CsPbBrCl2 [P4/mmm]; GW (G₀W₀@PBE); theoretical band gap E_g 2.71 eV [expt.: CsPbBrCl2 (alloy, Pnma): band gap = 2.88 eV]
WMoS3Se, 2D sheet; DFT (PBE) (remark: doubtful); ionisation energy 5.84 eV
Hf3S4Se2 [P-3m1, no. 164], (0001)-plane biaxial strain: +2%; PBE+D3(BJ); strain perpendicular to the (0001) plane -0.823 %
Mo4S2Se3Te3 [Pm]; PBE+D3(BJ); formation energy per atom -0.48 eV per atom